First-principles data

| crystal | space group | case | lab value | theory | remark | phonon-limited resistivity at 300 K [μΩ cm] |
|---|---|---|---|---|---|---|
| Cu5Ca | P6/mmm | on the lattice of YCu5 | - | DFT (PBEsol) | - | 5.4 |
| In | I4/mmm | at 1 GPa | In (face-centred tetragonal, I4/mmm) at ambient pressure: resistivity = 8.8 μΩ cm | r2SCAN meta-GGA | - | 9.0 |
| B2 PdCu | - | - | resistivity = 5.48 μΩ cm (polycrystal, 295 K, resistometry) | DFT (PBEsol) | doubtful | 4.4 |
| AlCu2Ru | F-43m | - | - | r2SCAN meta-GGA | - | 8.3 |
| Zn3Mo | P63/mmc | - | - | DFT (PBEsol) | - | 17.2 |
| fcc Pd | - | at 4 GPa | Pd (Fm-3m) at ambient pressure: resistivity = 10.8 μΩ cm (bulk value) | r2SCAN meta-GGA | - | 8.8 |
| AlTi | I41/amd | - | AlTi (P4/mmm): resistivity = 31 μΩ cm (295 K) | r2SCAN meta-GGA | - | 26.1 |
| rock-salt ScAs | - | -2.4% biaxial strain in the (001) plane | unstrained ScAs (Fm-3m): resistivity = 219 μΩ cm (powder, 300 K, four-lead) | DFT (PBEsol) | - | 12.4 |
| Re3Ta2 | R-3m | - | - | DFT (PBEsol) | - | 13.6 |
| C15 Mo2Zr | Fd-3m | - | - | r2SCAN meta-GGA | - | 13.1 |
| L12 Ni3Ge | Pm-3m | +2.4% uniaxial strain along [111] | - | r2SCAN meta-GGA | doubtful | 40.5 |
| Ti | P6/mmm | at 4 GPa | Ti (A3, P63/mmc) at ambient pressure: resistivity = 43.5 μΩ cm (273 K) | DFT (PBEsol) | - | 46.1 |
| AuAg2In | P3m1 | - | - | DFT (PBEsol) | - | 6.3 |
| B1 LaSe | - | - | resistivity = 50 μΩ cm (NaCl type) | DFT (PBEsol) | - | 18.3 |
| L12 Pt3Ti | - | - | - | DFT (PBEsol) | - | 13.6 |
| MoWGeSi | P3m1 | - | - | DFT (PBEsol) | - | 16.5 |
| RuMoTi2 | P4/mmm | - | - | DFT (PBEsol) | - | 9.7 |
| hcp Hf | - | +2% biaxial strain in the (0001) plane | unstrained Hf (hcp, P63/mmc): resistivity = 35.1 μΩ cm (298 K) | r2SCAN meta-GGA | - | 30.0 |
| L12 Co3Ta | Pm-3m | +2% uniaxial strain along [001], other dimensions held | - | DFT (PBEsol) | - | 12.9 |
| TiWAlC | P63mc | - | - | r2SCAN meta-GGA | - | 26.3 |
| Ag | Fm-3m | -1.5% biaxial strain in the (001) plane | unstrained Ag (cubic, Fm-3m): resistivity = 1.59 μΩ cm (293 K) | r2SCAN meta-GGA | - | 1.7 |
| HfZr2C3 | P-3m1 | on the lattice of Zr2TiC3 | - | DFT (PBEsol) | - | 11.5 |
| fluorite-type LaH2 | - | at 10 GPa | LaH2 (Fm-3m) at ambient pressure: resistivity = 30 μΩ cm (295 K) | DFT (PBEsol) | - | 14.6 |
| NiH | Fm-3m | - | - | r2SCAN meta-GGA | - | 5.0 |